Computed values

Q: What does TASK give for Heusler AlCo₂Ti (Fm3̄m, No. 225) (under biaxial strain of +3.6% in the (001) plane) (remark: doubtful)?
A: The mean density of states in a window of roughly ±0.2 eV centred on EF is 0.333 states/eV per atom, the mean carrier speed at the Fermi energy is 4.246 10⁵ m/s, the electron spin polarization in an energy window around EF is 66.10 % and the largest local magnetic moment (spin contribution) is 0.990 Bohr magnetons.
Experimentally, unstrained AlCo2Ti (Fm-3m) has an ordered moment of 0.35 μB (for Co).

Task: estimate the optB86b-vdW result for GaScZn₂ (P4/mmm, No. 123).
Answer: mean density of states in a window of roughly ±0.2 eV centred on EF 0.585 states/eV per atom and mean carrier speed at the Fermi energy 5.686 10⁵ m/s